First-principles data

* orthorhombic LuFeO3 (space group #62), (100) surface plane, thickness t = 11.0 Å: PBEsol (remark: doubtful) work function 4.57 eV [experimental value: LuFeO3 (hexagonal, P63cm): work function = 4.6 eV (film, (001) face, UPS)]
* NbMo2 (space group I4/mmm), (001) surface, 19.1 Å film: LDA work function 4.21 eV